DFT results

crystal; symmetry; case; theory; remark; result; measured
ScSbSe₂Te; R3m, No. 160; -; DFT (LDA); -; electron band mass 1.31 m_e; -
GeSi₉; I4̄, No. 82; -; DFT-PBEsol; -; volume per atom 20.3 Å³/atom; -
CdZnTeSe; R3m; +2.4% shear strain between [1-100] and [0001]; PBE+D3(BJ); doubtful: it includes the strain energy of another functional's geometry; strain energy 0.748 meV/atom; -
VNbS4; -; sheet; DFT (LDA); -; work function 6.24 eV; -
Ge₃SiO₈; Immm, No. 71; -2.4% uniaxial strain along [100]; DFT-PBE; -; "harmonic mean of the directional hole effective masses 1.375 m_e; strain energy 7.676 meV/atom; axial stress under uniaxial loading (tensile positive) -11.17 GPa"; -
HgZn3S3Se; P3m1; -; mBJ; -; electron band mass 0.25 m_e; -
Li4AgCl5; R-3m; -; DFT-r2SCAN; -; computed VBM–CBM gap 3.75 eV; -
WMoS₄; -; 2D sheet, +3% uniaxial strain in its plane, at right angles to a shortest lattice vector; Stillinger-Weber (force field); -; lowest ω_opt(Γ) (< 0 if imaginary) 138.9 cm^-1; -
BeZn3S4; P3m1; -2% biaxial strain in the (11-20) plane; DFT-r2SCAN; -; "lattice parameter a 3.675 Å; c-axis length 12.01 Å; theoretical density 3.870 g/cc; mean NN distance 2.223 Å; minimum first-shell coordination distance d_min of Be 2.079 Å; first-shell Be bond distance (max.) 2.242 Å"; -
Cu₂ScAlO₄; P6̄m2, No. 187; +3% biaxial strain in the (11-20) plane; rigid-ion Morse (force field); -; "strain energy 24.45 meV/atom; average in-plane stress (tensile positive) 10.77 GPa"; -
YSc₂In₂N₅; R3m, No. 160; -; DFT-PBE; -; computed VBM–CBM gap 1.25 eV; -
L10 NiFe; -; -; EAM (force field); without LO-TO splitting; highest optical phonon frequency at Γ 512 cm^-1; -
rutile-type magnesium fluoride; -; -; PET-OMat-S (machine-learned potential); -; volume per atom 11.4 Å³/atom; volume = 10.73 Å³/atom (diffraction)
Heusler FeNi2Si; Fm-3m; -; DFT-PBE; -; "density of states within about 0.2 eV of the Fermi energy 0.772 states/eV per atom; ⟨vF⟩ 3.607 10⁵ m/s; spin polarization around the Fermi energy -42.81 %; largest on-site spin moment 2.629 Bohr magnetons"; -
InGaN2; P3m1; +1% biaxial strain in the (10-10) plane; DFT-PBE; without LO-TO splitting; highest optical phonon frequency at Γ 606 cm^-1; -
Si₂GeC; Cm, No. 8; -; DFT-PBE; -; density of states within about 0.2 eV of the Fermi energy 0.122 states/eV per atom; -
LuGa₃; Pm3̄m, No. 221; -; DFT-r2SCAN; -; bulk modulus K 77 GPa; -
NiGe; P6/mmm; -; optB88-vdW; -; density of states within about 0.2 eV of the Fermi energy 0.733 states/eV per atom; -
HfSnGe₂O₈; Cm, No. 8; -; MACE-MPA-0 (machine-learned potential); -; E_f -2.20 eV/atom; -
GeSi3; Imm2; +1.5% biaxial strain in the (010) plane; DFT-r2SCAN; -; volume per atom 21.2 Å³/atom; -
cubic lead titanate; -; started as Pmmm; MS2; doubtful: it includes the strain energy of another functional's geometry; relative total energy (Pm3̄m phase taken as zero) -0.04 meV/atom; -
LiInTe2; P3m1; +2.25% biaxial strain in the (0001) plane, other dimensions held; PW91; without LO-TO splitting; highest optical phonon frequency at Γ 304 cm^-1; -
GeSi₃O₈; C2/m, No. 12; +1% biaxial strain in the (100) plane; PET-OMAD-S (machine-learned potential); -; volume per atom 8.3 Å³/atom; -
LaAgMo₂O₆; P4/mmm, No. 123; at 8 GPa; DFT-PBE; -; "lattice parameter a 3.935 Å; c-axis length 7.828 Å; theoretical density 7.325 g/cc; mean NN distance 2.111 Å; average distance from the Mo site to its 6 nearest neighbors 1.968 Å"; -
NaHZr₂O₅; Cm, No. 8; -; SevenNet-0 (machine-learned potential); -; volume per atom 13.3 Å³/atom; -
Mg₂GeSiN₄; Pc, No. 7; -; DFT (LDA); without LO-TO splitting; highest optical phonon frequency at Γ 887 cm^-1; -
Ta2WOs; Fm-3m; -; PET-OMat-S (machine-learned potential); -; "GH 126.2 GPa; VRH Young's modulus 327.0 GPa; c11 460.2 GPa; c12 169.0 GPa; c44 114.8 GPa; ν_VRH 0.295"; -
Sc7InN8; P2/m; +1.5% biaxial strain in the (001) plane; PET-OMat-S+D3(BJ) (machine-learned potential); -; volume per atom 11.7 Å³/atom; -
Ge2As2Te5; P-3m1; -; rev-vdW-DF2; -; computed VBM–CBM gap 0.30 eV; -
HfNbTi2Si4; Pmmm; at 2.5 GPa; DFT-r2SCAN; -; "first-shell Si bond distance (max.) 2.974 Å; volume change -1.919 %"; -
GeSi₂; Cm, No. 8; +0.75% uniaxial strain along [001]; DFT-PBE; -; volume per atom 21.6 Å³/atom; -
In₂Ga₆Se₅S₃; P3m1, No. 156; -; SevenNet-0+D3(BJ) (machine-learned potential); -; volume per atom 24.8 Å³/atom; -